Simulation summary

With TASK, we obtain for AgZn2O(BO3) (P2_1/c, No. 14) a calculated bandgap energy of 2.54 eV. Calculations on La4O4Se3 (Amm2) with r2SCAN+rVV10 yield a calculated bandgap energy of 1.78 eV. In the lab, it shows a band gap of 1.9 eV (powder, diffuse reflectance).